[DFT-HSE06] LaTaON2 (Ima2): calculated electronic band gap = 1.97 eV; vs expt.: LaTaON2 (monoclinic perovskite, C2/m): band gap 1.95 eV (powder, UV-vis diffuse reflectance)
[DFT-HSE06] tetragonal Cl7Cs2Mn (I4/mmm): calculated electronic band gap = 2.76 eV
[vdW-DF-cx] cubic BiNaZn (F-43m): calculated electronic band gap = 0.00 eV
[DFT-PBEsol] tetragonal Fe2Si2Zr (I4/mmm): calculated electronic band gap = 0.00 eV